Formula & Space group & System & Method & Remark & Result & observed \\
\hline
lanthanum rhodium silicide LaRhSi & No. 198 & (210) surface plane & r²SCAN & - & work function 3.53 eV & - \\
intermetallic VNiPt₆(001) & No. 6 & - & learned potential, on a structure that it relaxed and DFT didn't & - & MLIP adsorption energy of H (MLIP-relaxed structure, no DFT relaxation) -0.40 eV; OH adsorption energy E_ads by machine-learned force field (MLFF-optimised geometry, not re-optimised with DFT) 1.13 eV; E_ads(H) − E_ads(OH) (ML potential energies and geometry, not DFT-relaxed) -1.53 eV & - \\
TiC/(AlN)_14/GaN stack (ε = −2.2%, In in channel plane 2) & - & - & PBEsol & planes in order from the GaN & sheet carrier density n_s 19.5 10¹²/cm²; mean value of the barrier height 2.32 eV; smallest buckling amplitude among the nitride planes 0.60 Å; electron gas depth 3.62 Å; sub-band separation 1.05 eV & - \\
Rh(100) surface at 670 K under an incident Rh flux of 0.5 ML/s & - & - & PBE & - & terrace migration energy E_m 0.912 eV; step-down barrier E_down 1.21 eV & - \\
ScIr2 & P63/mmc & - & r²SCAN & - & average volume per atom 16.5 A^3/atom & ScIr2 (Fd-3m): volume 16.53 Å³/atom (diffraction) \\
full-Heusler ScPd₂Pb(110) & - & - & r2SCAN+rVV10 & - & work function 4.11 eV & - \\
Si: the Si(001) surface with 1 As, 2 B and 2 H added, structure 6d59a7 & - & - & PBEsol & - & energy difference ΔE with respect to the starting configuration -3.85 eV & - \\
intermetallic ReIr & No. 51 & - & r²SCAN & - & heat of formation -0.32 eV per atom & - \\
ZnNiSb2F16 & P-1 & - & HSE06 & - & computed E_g (direct) 3.11 eV & - \\
HfO2: monoclinic HfO2 with 1 N and 1 H added, structure a4138f & - & - & PBEsol & - & energy difference ΔE with respect to the starting configuration -0.20 eV & - \\
Cu on B in FER-type silica with 0 Ge & - & - & PBE-D3 & - & E_b(CO) 171 kJ/mol; E_b(N₂) 90.7 kJ/mol; E_b(CO₂) 41.3 kJ/mol; restricting pore diameter 3.3 Å & - \\
manganese nickel germanide Mn₂NiGe₂ & No. 187 & - & r²SCAN & - & average volume per atom 14.8 A^3/atom & - \\